rock salt SrTe, +2.4% equibiaxial strain in (110), other strain components zero by GLLB-SC → calculated band-gap energy 3.43 eV; vs measured: unstrained SrTe (Fm-3m): smallest direct gap = 3.6 eV (optical spectroscopy)
cubic BaF₂, pressure: 6 GPa by PBE+D3(BJ) → mean atomic volume 18.5 Å3/atom; vs measured: BaF2 (Fm-3m) at ambient pressure: volume = 19.86 Å³/atom (diffraction)
B2 AlCo, (001) biaxial strain, ε = +1.6% by EAM (force field) → ΔE vs. the undeformed cell 1.111 meV per atom, mean biaxial stress (tension positive) 0.862 GPa
ScInN2 (P3m1), +3.6% biaxial strain in the (0001) plane, other dimensions held by GGA-PBEsol → calculated band-gap energy 1.07 eV
hexagonal close-packed Li, under uniaxial strain of +3% in the [0001] direction by GGA-PBEsol → basal-plane ρe-ph at 300 K 9.338 μΩ·cm, e-ph resistivity at 300 K (I ∥ c) 10.29 μΩ·cm, λe-ph 0.348, electronic MFP λe (T = 300 K) 10.85 nm; vs measured: unstrained Li (Im-3m): resistivity = 8.55 μΩ cm (DC); unstrained Li (bcc, Im-3m): resistivity = 8.55 μΩ cm (273 K); unstrained Li (phase not stated): electron–phonon coupling constant = 0.4 (recommended thermodynamic lambda)
SeSr₂Te (P4/mmm) by HSE06@PBE → calculated band-gap energy 2.63 eV
B1 HfN, under uniaxial strain of +3% in the [001] direction by optB86b-vdW → mean atomic volume 11.8 Å3/atom; vs measured: unstrained HfN (Fm-3m): volume = 11.53 Å³/atom (diffraction)
hexagonal B₂Ti, +2% equibiaxial strain in (0001), other strain components zero by r²SCAN → electron-phonon resistivity at 300 K 8.3 μΩ·cm; vs measured: unstrained B2Ti (P6/mmm): resistivity = 7 μΩ cm
D022 Al₃Ta by PET-OMAD-S (machine-learned potential) → elastic Debye temperature θD 457.7 K
C₂SiTi (R3m), (0001) biaxial strain, ε = +1.5% by r²SCAN → mean atomic volume 12.0 Å3/atom
O₄SiSn (I4₁md) by GGA-PBEsol → mean electronic dielectric constant ε∞ 4.023, isotropically averaged refractive index n(λ → ∞) 2.006, refractive index difference ne − no 0.081
B₈NP₇ (P3m1) by GGA-PBEsol → bulk elastic modulus 182 GPa
B2 AlTi by MACE-MPA-0 (machine-learned potential) (remark: doubtful: the cell is unstable against strain in DFT) → elastic constant C11 40.73 GPa, elastic constant C12 119.7 GPa, elastic constant C44 73.86 GPa
SeZn, (001) biaxial strain, ε = +2% by GGA-PBEsol → bulk elastic modulus 61 GPa; vs measured: unstrained SeZn (F-43m): bulk modulus = 64 GPa
Co₂IrTa (P4/mmm) by GGA-PBEsol → electronic DOS in a window of about ±0.2 eV centered on the Fermi energy 0.812 states/eV per atom, mean magnitude of the group velocity on the Fermi surface 3.121 10⁵ m/s, shear modulus (VRH average) 164.1 GPa, polycrystalline Young's modulus (Hill) 416.0 GPa, elastic constant C11 462.5 GPa, elastic constant C12 255.7 GPa
L12 PbPt₃ (Pm-3m) by GGA-PBEsol → elastic constant C44 65.36 GPa, Poisson's ratio (Voigt–Reuss–Hill average) 0.382, longitudinal wave velocity of the polycrystalline aggregate 3.766 km/s, aggregate shear-wave velocity VS 1.645 km/s, elastic Debye temperature θD 216.1 K